Calculated properties

At the derived from VASP (r2SCAN) and from the RPA on formation and cohesion (on r2SCAN's orbitals) level, Sc2MoN3 (scandium molybdenum nitride) (P6_3/mmc, #194) shows a formation energy difference (RPA − DFT) of 0.13 eV per atom.
According to r2SCAN, Ca3NbO6 (calcium niobium oxide) (P2_1, #4) (remark: the magnetic order is undecided) has a magnetization M of 0.10 Bohr magnetons per atom.
According to r2SCAN, the Mn-Ir-Al compound Mn3Ir2Al (Fd-3m, #227) has a formation energy per atom of -0.49 eV per atom.
At the r2SCAN level, the V-Mn-Fe compound V3MnFe2 (P4/mmm, #123) shows a ρ of 6.73 g/cc, an energy above the convex hull of competing phases of 29 meV/atom, a cohesive energy of the solid of 4.55 eV per atom and a density of states at the Fermi energy of 0.46 per eV per atom.
According to r2SCAN, Ca1 F2 P2 Pt3 (C2/m, #12) has an atomic volume of 15.6 Å3/atom.
According to HSE06, Al1 N3 O1 Th2 (I4mm, #107) has a calculated lowest direct bandgap of 1.44 eV.
At the r2SCAN level, C2 Mn2 Si1 Ti1 (P6_3/mmc, #194) shows an atomic volume of 10.5 Å3/atom.
According to r2SCAN+rVV10, KTiO2 (potassium titanium oxide) (P4_12_12, #92) has a ρ of 3.10 g/cc, an energy above the convex hull of competing phases of 191 meV/atom and a cohesive energy of the solid of 5.43 eV per atom.
According to r2SCAN, orthorhombic BiVO4 has a calculated E_gap of 2.79 eV.
According to the RPA on the volume (on r2SCAN's orbitals), Li2MgHfO4 (lithium magnesium hafnium oxide) (I-4m2, #119) has a V_RPA of 9.76 Å3/atom.
According to r2SCAN, Zn3Ti2N4 (zinc titanium nitride) (Pmc2_1, #26) has an atomic volume of 12.3 Å3/atom.
At the r2SCAN level, the (001) surface of RbK2LiGe3Si (P212121) shows a γ_surf of 0.26 J m-2.
According to r2SCAN+rVV10, InAlSe2S (Cc) has a calculated lowest direct bandgap of 1.72 eV.
At the r2SCAN level, Li2MgTi3Sb2Te3 (P63mc) shows a ρ of 4.91 g/cc, an energy above the convex hull of competing phases of 121 meV/atom, a cohesive energy of the solid of 3.56 eV per atom and a density of states at the Fermi energy of 0.13 per eV per atom.
According to r2SCAN+U, LaTiRuO6 (lanthanum titanium ruthenium oxide) (P312, #149) has a shear modulus μ of 54 GPa and a tensile modulus of 144 GPa.
According to r2SCAN, the (10-14) facet of KTiS2 (potassium titanium sulfide) (R-3m, #166) has a γ_surf of 0.18 J m-2.
At the HSE06 level, CaMg2N2 (calcium magnesium nitride) (P-3m1, #164) shows a calculated E_gap of 3.25 eV. Experiment gives CaMg2N2 (P-3m1) a band gap of 3.2 eV (trigonal P-3m1, powder, 300 K, diffuse reflectance).
According to r2SCAN, the V-Pd compound VPd2 (Pnma, #62) has a bulk modulus of 173 GPa.
At the r2SCAN level, Mg2Ga2O3 (magnesium gallium oxide) (P2/m, #10) shows an atomic volume of 11.4 Å3/atom.
According to r2SCAN, the Y-Co compound YCo (I4_1/amd, #141) has a ρ of 5.85 g/cc, an energy above the convex hull of competing phases of 39 meV/atom, a cohesive energy of the solid of 4.50 eV per atom and a density of states at the Fermi energy of 0.41 per eV per atom.
At the r2SCAN level, Cu2Se3 (copper selenide) (Fdd2, #43) shows a formation energy per atom of -0.06 eV per atom.
According to r2SCAN, Zr5CSb3 (P63/mcm) has a formation energy per atom of -0.88 eV per atom.
At the r2SCAN+U level, RuV2O5 (C2) shows a ρ of 5.68 g/cc, an energy above the convex hull of competing phases of 43 meV/atom and a density of states at the Fermi energy of 0.08 per eV per atom.
At the r2SCAN level, KNiO2 (potassium nickel oxide) (C2/m, #12) (remark: the magnetic order is undecided) shows a site magnetic moment (max.) of 0.68 μB, a saturation magnetization of 0.00 T and a ferromagnetic stabilization energy relative to the lowest competing magnetic order of -0.4 meV per magnetic atom.